Computed values

BLYP predicts that HfVSiGe in Pmm2 has a calculated band gap E_g of 0.00 eV.

PBEsol predicts that Co3NiSi8 in Pmmm (+2% (001) biaxial strain) has an atomic volume of 12.9 A^3/atom.

PBE predicts that W2TaSi6 in C2/m has an atomic volume of 14.0 A^3/atom.

LDA predicts that InAlSeTe in P3m1 (+1.6% biaxial strain in the (0001) plane, other dimensions held) has a direction-averaged hole mass m_h (harmonic mean) of 0.240 mₑ, an energy relative to the unstrained structure of 4.198 meV per atom and a mean biaxial stress (tension positive) of 1.395 GPa.

PBE gives Mg2GeSnN4 in Pc an a-axis length of 5.385 Å, a unit cell dimension b of 6.824 Å, a lattice parameter c of 5.745 Å, a density ρ of 4.656 g cm⁻³, a mean nearest-neighbour (NN) spacing of 1.984 Å and an angle β between the conventional lattice vectors a and c of 90.02 degrees.

As measured, MnCO3 (R-3c) has a density of 3.69 g/cm³ (rhodochrosite, specific gravity, calculated from cell) and a = 4.768, c = 15.635 Å (calcite-type, crystal structure refinement from earlier work). r²SCAN gives rhodochrosite (MnCO3) a density ρ of 3.739 g cm⁻³, a mean nearest-neighbour (NN) spacing of 1.470 Å, an a-axis length of 4.774 Å, a lattice parameter c of 15.52 Å and an average Mn-site bond length (6 nearest neighbors) of 2.184 Å.

Measurements on Si3N4 (cubic spinel, Fd-3m) find a band gap of 4.8 eV (powder, soft X-ray absorption and emission spectroscopy). PBE0@PBE predicts that willemite-II Si3N4 in I-43d has a calculated E_g (direct) of 6.383 eV.

LDA predicts that SnSi4Ge5 in Cm (under uniaxial strain of -1% in the [001] direction) has a calculated band gap E_g of 0.31 eV.

PBE gives Pb3SnTi2O9 in P4mm (remark: doubtful) a lattice parameter c of 14.58 Å.

PBE gives PbGeTi2O6 in I4mm (-3% biaxial strain in the (001) plane) an a-axis length of 5.195 Å, a lattice parameter c of 10.23 Å, a density ρ of 5.673 g cm⁻³, a mean nearest-neighbour (NN) spacing of 1.942 Å, a minimum first-shell distance around Ti of 1.726 Å and a longest Ti bond length in the first coordination shell of 1.726 Å.

Measurements on As2Te3 (C2/m) find a band gap of 0.46 eV (alpha, monoclinic). HSE06@PBE gives As2Te3 in C2/m a calculated band gap E_g of 0.49 eV.

PBEsol gives Cd2WC2 in Imm2 an atomic volume of 18.2 A^3/atom.

In experiments on In0.75Ga0.25P (P63mc), the band gap is 1.6 eV (nanostructure, 10 K, photoluminescence assigned to band-to-band emission). GW (G₀W₀@PBE) predicts that In3GaP4 in Amm2 (shear strain of +3.38% between the [100] and [010] directions) has a calculated E_g (direct) of 1.144 eV.

In experiments on CuBr (F-43m), the bulk modulus is 36.6 GPa (powder, high-pressure neutron diffraction). SevenNet-l3i5 (machine-learned potential) predicts that beta-CuBr in P63mc has a bulk modulus of 46 GPa.

PBE gives Se in C2/m (at 4 GPa) (remark: doubtful: it includes the strain energy of another functional's geometry) a H − H(P3221) of 79.00 meV per atom.

PBEsol gives Ga2PAs in P-4m2 a lowest zone-center optical phonon frequency (negative if imaginary) of 68.32 cm-1.

vdW-DF predicts that CaSrSn2Se6 in Fm-3m (remark: doubtful: it includes the strain energy of another functional's geometry) has a formation energy from the elements of -0.62 eV/atom.

PBEsol predicts that a freestanding sheet of HfZrSn2Se8 (uniaxial strain of +2.4% in the sheet plane, transverse to the shortest primitive vector, no Poisson relaxation) has a lowest zone-center optical phonon frequency (negative if imaginary) of 20.51 cm-1.

PBEsol gives VNbO4 in P-421m (ferromagnetic order) a total magnetic moment per atom of 0.33 μ_B/atom.

PBE gives damiaoite (PtIn2) a stiffness matrix element C44 of 29.00 GPa.

PBEsol gives B4N3P in Cm an a-axis length of 10.21 Å, a unit cell dimension b of 2.704 Å, a lattice parameter c of 4.748 Å, a density ρ of 3.319 g cm⁻³, a mean nearest-neighbour (NN) spacing of 1.626 Å and an angle β between the conventional lattice vectors a and c of 117.5 degrees.

PBE gives TiWNi2Si4 in P2/m (under 4 GPa) an atomic volume of 13.1 A^3/atom.

LDA gives YTi2Ga2Sb in P4mm (under 2 GPa) a density of states N(E) averaged over approximately E_F ± 0.2 eV of 0.630 states/eV per atom.

Measurements on TiO2 (rutile, P42/mnm) find a highest zone-centre phonon of 826 cm⁻¹ (single crystal, B2g mode). PBEsol predicts that TiO2 in P42/nmc (remark: without LO-TO splitting) has a top zone-centre optical mode of 674 cm-1.

PET-OMAD-S+D3(BJ) (machine-learned potential) predicts that ScGa2AlN4 in Pm has an atomic volume of 11.6 A^3/atom.

PET-MAD-S 1.6+D3(BJ) (machine-learned potential) gives PHF2 in P212121 (-2% (001) biaxial strain) an atomic volume of 12.8 A^3/atom.

PBE predicts that SiCO4 in C2 has an electron effective mass m* of 0.60 mₑ.

MACE-MPA-0 (machine-learned potential) gives a freestanding sheet of RuO2 a formation energy from the elements of -0.90 eV/atom.

PBE0@PBE gives HfZrO4 in I41/a a calculated E_g (direct) of 6.985 eV.

PET-MAD-S 1.6 (machine-learned potential) gives Sn5Ge3Si2 in Cm a formation energy from the elements of 0.08 eV/atom.

r²SCAN+rVV10 predicts that NiPSe3 in R3 (-0.75% biaxial strain in the (0001) plane) has a total magnetic moment per atom of 0.00 μ_B/atom.

r²SCAN gives Cd4Se3Te in P3m1 (under uniaxial strain of -3% in the [0001] direction) an energy relative to the unstrained structure of 4.694 meV per atom and a uniaxial stress (tension positive) of -1.596 GPa.